DFT results

Crystal; Space group; System; Method; net magnetic moment μ [μB/atom]; measured
Zr4Cr3N7; C2/m; -3% uniaxial strain along [100], other dimensions held; DFT (LDA); 0.51; -
B2 NiMn; -; -; rSCAN; 2.37; -
CoAg; No. 123; -; LDA (VWN); 0.85; -
Ti2Rh3Co3; No. 115; +0.5% biaxial strain parallel to (001); DFT-PBE; 0.21; -
manganic oxide; No. 167; ferromagnetic order; PBE+U; 1.60; -
MnVP2; No. 164; -; DFT (LDA); 0.34; -
double perovskite Ba2CaOsO6; -; 3 GPa; DFT (LDA); 0.09; -
KFeTe2; C2/c; +1.5% biaxial strain in the (010) plane; DFT-PBE; 0.00; -
L10 iron platinum; -; +1% biaxial strain parallel to (001); DFT-PBE; 1.67; unstrained FePt (P4/mmm): net moment 1.7 μB/atom
Fe2InO4; R-3m; spins alternating (10-10) planes; DFT-PBEsol; 0.00; -
GdBi2O4Br; No. 123; -; DFT-PBE; 0.88; -
AgMn2InTe4; No. 121; -; PBEsol+U; 0.00; -
Sc2MnSiN4; No. 187; -; DFT (LDA); 0.55; -
Zr4Mo5Fe3; No. 12; -1% [010] uniaxial strain; DFT-PBE; 0.35; -
CrTi6C4Al; No. 187; -; DFT-PBEsol; 0.18; -
CrGe2S3; No. 71; -1.2% [001] uniaxial strain; DFT-PBEsol; 0.67; -